Computed values

LAK run on AuCs₅O₂S (No. 123) (remark: doubtful) finished: hole eff. mass (directional harmonic avg.) = 1.978 m_0
BEEF-vdW run on α′-Ag3In (Pm-3m), +1% uniaxial strain along [111], other dimensions held (remark: doubtful: the k-mesh, or the interpolation on it, may be too coarse) finished: energy relative to the unstrained structure = 0.349 meV per atom, axial stress under uniaxial loading (tensile positive) = 0.717 GPa
CAM-B3LYP run on ordered In₀.₂₅Ga₀.₇₅P (No. 160), in the unit cell of InGa₃As₄ finished: computed band-gap energy = 3.56 eV
LDA+U run on Zn₂HgMg₂Se₅ (No. 119), at 2 GPa finished: atomic volume = 23.4 A^3/atom
PBEsol+DMFT run on NiPt₃Mn₄ (No. 123) finished: maximum long-time d-shell magnetic moment in the paramagnetic phase = 3.992 Bohr magnetons, instantaneous d-shell moment (maximum over sites) = 4.088 Bohr magnetons
r2SCAN run on W₂ZrB₂ (No. 139) finished: density of states within about 0.2 eV of the Fermi energy = 0.287 states/eV per atom, free-carrier plasma energy averaged over all directions = 5.173 eV, in-plane Drude plasma frequency = 5.357 eV, free-carrier plasma energy in the c direction = 4.784 eV, ρ × λ (directional average) = 13.80 10⁻¹⁶ Ω m², resistivity–mean free path product in the basal plane = 12.53 10⁻¹⁶ Ω m²
r²SCAN+rVV10 run on Co₂Ru₃Ta (No. 187) finished: density of states within about 0.2 eV of the Fermi energy = 1.089 states/eV per atom, spin polarization near the Fermi level = -0.33 %, largest local spin magnetic moment μ_spin = 1.786 Bohr magnetons
rVV10 run on β-white P, at 1.5 GPa (remark: without LO-TO splitting) finished: highest phonon wavenumber at q = 0 (without LO–TO splitting) = 584 cm^-1; vs lab value: P (orthorhombic A17 black phosphorus, Cmce) at ambient pressure: highest zone-centre phonon 467 cm⁻¹ (Raman)